Calculated properties

Crystal & Space group & Case & Method & Remark & Result & measured \\
\hline
Pb$_{3}$SeTe$_{2}$ & P$\bar{6}$m2 & - & DFT (PBE) & - & modulus of rigidity (Hill average) 18.43 GPa; modulus of elasticity (Hill average) 48.33 GPa; elastic modulus C$_{11}$ 57.74 GPa; elastic modulus C$_{12}$ 32.04 GPa; elastic modulus C$_{13}$ 32.41 GPa; elastic modulus C$_{33}$ 78.87 GPa & - \\
ScGaO$_{3}$ & R32 & - & DFT-LDA & - & theoretical minimum vertical band gap 4.084 eV & - \\
scandium chromite & P4mm & at 3 GPa & WC & - & net magnetic moment μ 0.6 μB per atom & - \\
Cu2CdZnO4 & P4/mmm & - & SevenNet-l3i5 (machine-learned potential) & - & mean atomic volume 11 Å^3/atom & - \\
MgZn6O7 & C2/m & +2.4% uniaxial strain along [010], other dimensions held & r2SCAN meta-GGA & - & electron band mass 0.23 mₑ & - \\
SrMg$_{2}$Bi$_{2}$ & P$\bar{3}$m1 & - & r2SCAN meta-GGA & - & elastic modulus C$_{33}$ 66.24 GPa; elastic modulus C$_{44}$ 27.23 GPa; Poisson's ratio from the Hill-averaged bulk and shear moduli 0.218; polycrystalline P-wave velocity 3.529 km s⁻¹; transverse acoustic velocity v$_{T}$ in polycrystalline form 2.120 km s⁻¹; Debye temperature from elastic constants 219.9 K & - \\
ordered Sc$_{0.8}$Ga$_{0.2}$N & R$\bar{3}$m & on the lattice of Sc4InN5 & optB86b-vdW & - & theoretical minimum vertical band gap 1.384 eV & - \\
LuOs$_{3}$B$_{2}$ & P6/mmm & -0.8% biaxial strain in the (10-10) plane & DFT (PBEsol) & - & mean atomic volume 13 Å^3/atom & unstrained LuOs3B2 (P6/mmm): volume 13.16 Å³/atom (diffraction) \\
ordered Sn$_{0.5}$Si$_{0.125}$Ge$_{0.375}$ & Cm & +3% biaxial strain in the (001) plane & DFT (PBEsol) & - & maximum first-shell bond length around silicon 2.655 Å; ε$_{⊥}$ (normal to the (001) plane) -2.303 % & - \\
InAuAl$_{2}$P$_{4}$ & Pmm2 & -0.8% uniaxial strain along [010] & DFT (PBEsol) & - & maximum first-shell bond length around phosphorus 2.555 Å; strain averaged over the two transverse directions 0.281 % & - \\
Ga$_{3}$Al$_{2}$N$_{2}$As$_{3}$ & Imm2 & - & DFT (PBE) & - & heat of formation -0.3 eV/atom & - \\
YSc$_{4}$InN$_{6}$ & Cm & +1.2% shear strain between [010] and [001] & DFT (PBEsol) & - & average nearest-neighbor distance 2.233 Å; shortest Sc–neighbor distance in the first coordination shell 2.176 Å; maximum first-shell bond length around scandium 2.338 Å & - \\
ZrSnS$_{4}$ & - & atomically thin sheet & DFT (PBEsol) & - & a 3.629 Å; unit cell dimension b 6.374 Å; average nearest-neighbor distance 2.546 Å; thickness t measured between outermost atomic centres 2.929 Å; shortest Zr–neighbor distance in the first coordination shell 2.543 Å; maximum first-shell bond length around zirconium 2.605 Å & - \\
Ti$_{2}$VS$_{2}$Se$_{4}$ & P3m1 & - & PBE+D3(BJ) & - & mean atomic volume 19 Å^3/atom & - \\
Y7GaN8 & P-6m2 & - & DFT (PBEsol) & - & mean atomic volume 16 Å^3/atom & - \\
LiLaW$_{2}$S$_{8}$ & I$\bar{4}$ & - & HSE06@PBE & - & theoretical minimum vertical band gap 1.821 eV & - \\
Pb$_{6}$S$_{5}$Se & P$\bar{6}$m2 & - & DFT (PBEsol) & - & electron band mass 0.27 mₑ & - \\
CoZnO$_{2}$ & P1 & - & rigid-ion Morse (force field) & - & Debye temperature from elastic constants 377.9 K & - \\
cubic perovskite caesium germanium iodide & - & - & AM05 & - & electron band mass 0.08 mₑ & - \\
ordered PbS$_{0.4}$Se$_{0.4}$Te$_{0.2}$ & Amm2 & - & PET-OMAD-S (machine-learned potential) & - & heat of formation -0.5 eV/atom & - \\
B$_{2}$NP & P$\bar{6}$m2 & - & optB88-vdW & doubtful: it includes the strain energy of another functional's geometry & heat of formation 0.0 eV/atom & - \\
Eu$_{3}$Ni$_{4}$Al$_{4}$ & I$\bar{4}$3m & - & PBE+U & - & largest single-site spin moment (m$_{max}$) 6.730 Bohr magnetons & - \\
YScBN$_{3}$ & C2/m & - & r2SCAN meta-GGA & - & average distance from the B site to its 6 nearest neighbors 1.909 Å & - \\
h-BN & P63/mmc & +3% uniaxial strain along [0001], other dimensions held & rev-vdW-DF2 & doubtful & hole effective mass m$_{h}$* harmonically averaged over directions 1.035 mₑ & - \\
In$_{2}$Al$_{4}$NP$_{5}$ & Cm & - & PET-OMat-S (machine-learned potential) & - & bulk elastic modulus 77 GPa & - \\
K$_{2}$NaCl$_{3}$ & P$\bar{3}$m1 & -0.75% biaxial strain in the (0001) plane & MACE-MPA-0 (machine-learned potential) & - & strain-induced change in total energy 0.307 meV atom⁻¹; direction-averaged in-plane stress σ$_{ip}$ (positive for tension) -0.222 GPa & - \\
RuNbO$_{4}$ & Cmmm & - & DFT (PBEsol) & - & heat of formation -1.9 eV/atom & - \\
AuBr & P42/ncm & - & PBE+D3 & - & electron band mass 0.61 mₑ & - \\
lanthanum yttrium oxide & P3m1 & - & DFT (PBEsol) & - & static ε$_{r}$ 22 & LaYO3 (Pnma): static permittivity 29 (film, La2O3 and Y2O3 combined 1:1) \\
cupric fluoride & - & atomically thin sheet & DFT (PBE) & doubtful & a 3.540 Å & - \\
Mg$_{2}$SO & P4/mmm & -0.5% biaxial strain in the (001) plane & DFT (PBE) & - & strain-induced change in total energy 0.495 meV atom⁻¹; direction-averaged in-plane stress σ$_{ip}$ (positive for tension) -1.042 GPa & - \\
ordered In$_{0.5}$Ga$_{0.5}$AlO$_{3}$ & R3 & - & DFT (PBEsol) & - & electron band mass 0.30 mₑ & - \\